Calculated properties

With r2SCAN, we obtain for Ba4MgZn [P4/mmm] a mass per unit volume of 3.75 g/cm^3.

Calculations on YOF [Pnma] with r2SCAN yield an average volume per atom of 13.7 Å^3/atom. Experimentally, YOF (R-3m) has a volume of 13.10 Å³/atom (diffraction).

Calculations on NiSe2 (nickel selenide) [P-3m1] with r2SCAN+rVV10 yield a G-modulus of 28.9 GPa, an E of 75.0 GPa, a Poisson coefficient of 0.30, a mass per unit volume of 6.64 g/cm^3, a bulk modulus (K) of 49.0 GPa and a universal anisotropy index (5G_V/GR + KV/KR − 6) of 4.3. When NiSe2 (Pa-3) is measured, the density is 6.7948 g/cm³ (300 K).

Calculations on Zn5Al3 intermetallic [Cmmm] with r2SCAN yield a number of 3d electrons per zinc atom in filled states of 10, a mean energy of the filled zinc 3d states measured from the Fermi level of -7.96 eV, a number of 3p electrons per aluminum atom in filled states of 2.9 and a mean energy of the filled aluminum 3p states measured from the Fermi level of -4.42 eV.

Calculations on V2Fe5 intermetallic [I4/mmm] with r2SCAN yield a product of resistivity and electron mean free path along the least favourable axis of 133 ×10⁻¹⁶ Ω m².

With r2SCAN, we obtain for Ti4Mo2Ga3C3 (titanium molybdenum gallium carbide) [C2/c] a number of 3d electrons per titanium atom in filled states of 2.8, a mean energy of the filled titanium 3d states measured from the Fermi level of -2.66 eV, a number of 4d electrons per molybdenum atom in filled states of 5.1, a mean energy of the filled molybdenum 4d states measured from the Fermi level of -3.40 eV, a number of 4s electrons per gallium atom in filled states of 1.2 and a mean energy of the filled gallium 4s states measured from the Fermi level of -6.39 eV.

Calculations on NaFeBr4 (sodium iron bromide) [P-42c] with r2SCAN+U+rVV10 yield a distance to the convex hull of 74 meV per atom and a mass per unit volume of 3.16 g/cm^3.

Calculations on C14H9Cu2N5S2 [P-1] with r2SCAN+rVV10 yield a number of 1s electrons per hydrogen atom in filled states of 0.6, a centre of gravity of the occupied H 1s states with respect to the top of the valence band of -7.26 eV, a number of 3p electrons per sulfur atom in filled states of 4.4 and a centre of gravity of the occupied S 3p states with respect to the top of the valence band of -4.30 eV.